Computed values

ZrNbC2 (space group R-3m), uniaxial [0001] strain of -1.5%; PBE; density of states at the Fermi level 0.318 states/eV per atom; mean Fermi velocity 6.675 10⁵ m/s; energy relative to the unstrained cell 3.750 meV/atom; uniaxial stress, positive in tension -6.372 GPa
BaZrO2Se (space group P4/mmm); MACE-MPA-0 (machine-learned potential); elastic constant C44 28.29 GPa; Poisson's ratio (Hill average) 0.269; longitudinal speed of sound in a polycrystal 5.294 km/s; transverse speed of sound in a polycrystal 2.978 km/s; elastic Debye temperature 361.6 K
K3CoO3 (space group C2/m); PBE+U; net moment 0.00 μB per atom
Cd2SSe (space group P3m1); PBE; elastic constant C33 79.66 GPa; elastic constant C44 13.44 GPa; Poisson's ratio (Hill average) 0.356; longitudinal speed of sound in a polycrystal 3.743 km/s; transverse speed of sound in a polycrystal 1.770 km/s; elastic Debye temperature 195.3 K
Gd3Ni3Zn (space group Cmcm); PBE+U; energy of formation -0.39 eV per atom
Mg3CdO4 (space group Pm-3m), -1.5% biaxial strain in the (111) plane; r²SCAN; calculated band gap 1.89 eV
sodium manganese dioxide (space group P-1), uniaxial [001] strain of +0.5%; PBE; largest spin moment on one atom 3.065 μB; energy relative to the unstrained cell 0.114 meV/atom; uniaxial stress, positive in tension 0.702 GPa [measured: unstrained NaMnO2 (P-1): ordered moment 2.92 μB (for Mn, neutron powder diffraction)]
Pb2NCl (space group R-3m); LDA; density of states within about 0.2 eV of the Fermi level 0.146 states/eV per atom; shear modulus (Hill average) 23.01 GPa; Young's modulus (Hill average) 62.07 GPa; elastic constant C11 91.37 GPa; elastic constant C12 47.96 GPa; elastic constant C13 55.24 GPa
PdMn (space group Pm-3m), on the lattice of NiMn; WC; calculated band gap 0.00 eV [measured: unstrained PdMn (P4/mmm): band gap 0 eV (metallic, no gap)]
quartz-type germanium dioxide, biaxially strained by +1.2% in the (0001) plane; LDA; lattice constant a 4.935 Å; lattice constant c 5.612 Å; density 4.403 g/cm³; mean distance to the nearest neighbour 1.755 Å; shortest distance from O to its first shell of neighbours 1.755 Å; longest distance from O to its first shell of neighbours 1.761 Å [measured: unstrained GeO2 (hexagonal, P3121): density 4.25 g/cm³ (298 K); unstrained GeO2 (quartz type, P3121): a = 4.972, c = 5.648 Å]
Ca3GeS (space group Imma), uniaxial [010] strain of -1.5%; HSE06@PBE; calculated band gap 1.00 eV
HfZrSe4 (space group P-4m2), at a pressure of 2 GPa; HSE06@PBE; calculated smallest direct gap 1.171 eV
β-silicon nitride, biaxially strained by -1.6% in the (0001) plane; PBE; calculated smallest direct gap 4.226 eV [measured: unstrained Si3N4 (c (cubic), Fd-3m): band gap 4.8 eV]
GaIn2BN4 (space group Cm); LDA (remark: doubtful: it includes the strain energy of another functional's geometry); energy of formation -0.41 eV per atom
ZrCu (space group Pm-3m), biaxially strained by -0.75% in the (001) plane; PBE; volume 17.4 Å³ per atom
MgPbGe2N4 (space group Cm); rSCAN; calculated band gap 1.62 eV
InAl3P2As2 (space group Pmm2), -1.6% uniaxial strain along [100]; MACE-MPA-0 (machine-learned potential); energy relative to the unstrained cell 1.925 meV/atom; uniaxial stress, positive in tension -1.656 GPa
IrPdGeSi (space group Pm); rev-vdW-DF2 (remark: doubtful: it includes the strain energy of another functional's geometry); energy of formation -0.49 eV per atom
Fe4STe3 (space group I4mm), at a pressure of 12 GPa; PBE+D3(BJ); density of states within about 0.2 eV of the Fermi level 0.657 states/eV per atom; spin polarisation near the Fermi level -1.51 %; largest spin moment on one atom 1.811 μB
TiMoRu6 (space group P-6m2), biaxially strained by -0.8% in the (11-20) plane; PBEsol; strain normal to the (11-20) plane 0.821 %
YTeI, two-dimensional structure; r²SCAN (remark: doubtful); ionization potential 6.63 eV
MgZnSe2 (space group P63mc); RPBE+D3; calculated band gap 1.72 eV
PdN6H12O4 (space group C2/m); r²SCAN+rVV10 (remark: doubtful: two programs disagree under rev-vdW-DF2); volume 8.5 Å³ per atom
AgSbO3 (space group Fd-3m); HSE06; calculated band gap 1.68 eV [measured: optical gap 2.3 eV (at room temperature, by spectroscopic ellipsometry, on a polished pressed pellet)]